We ran WC on wurtzite MgTe [P63mc] (-0.75% biaxial strain in the (0001) plane) and found that its lowest optical phonon at the zone centre (negative if imaginary) is 34.88 cm⁻¹.
When BaMoRuAs2 [I-4m2] is calculated with PBEsol, the lowest optical phonon at the zone centre (negative if imaginary) is 81.68 cm⁻¹, the resistivity from phonons at 300 K (in the basal plane) is 78.79 μΩ cm, the resistivity from phonons at 300 K (along c) is 487.4 μΩ cm, the electron-phonon coupling constant λ is 0.764 and the electrons' mean free path at 300 K is 1.745 nm.
When orthorhombic Ag2ZnGeS2Se2 [Fmm2, no. 42] is calculated with r2SCAN, the lowest optical phonon at the zone centre (negative if imaginary) is 37.34 cm⁻¹.
When orthorhombic CaAg4P2 [Cmmm, no. 65] is calculated with HSE06, the lowest optical phonon at the zone centre (negative if imaginary) is 69.60 cm⁻¹.
When D03 Ta3W is calculated with PBEsol, the lowest optical phonon at the zone centre (negative if imaginary) is 149.6 cm⁻¹, the electron-phonon coupling constant λ is 0.593 and the electrons' mean free path at 300 K is 6.045 nm.
We ran SevenNet-0 (machine-learned potential) on monoclinic Mg2Zn4S3Se3 [P2/m, no. 10] and found that its lowest optical phonon at the zone centre (negative if imaginary) is -90.60 cm⁻¹.
We ran PET-MAD-S 1.6 (machine-learned potential) on orthorhombic Ag3VS2Te2 [Cmm2, no. 35] and found that its lowest optical phonon at the zone centre (negative if imaginary) is 32.46 cm⁻¹, its mean lattice thermal conductivity at 300 K is 1.027 W/(m K) and its mean lattice thermal conductivity at 300 K with a single isotope of each element is 1.029 W/(m K).
When 2H-CuAlO2 (-3.6% (11-20) biaxial strain, out-of-plane dimension fixed) is calculated with PBEsol, the lowest optical phonon at the zone centre (negative if imaginary) is 39.89 cm⁻¹, the mean electronic relative permittivity is 5.858 and the long-wavelength refractive index (mean over directions) is 2.420. Experimentally, unstrained CuAlO2 (R-3m) has an electronic permittivity of 5.1 (single crystal, in the basal plane, fit to refractive-index dispersion from interference fringes).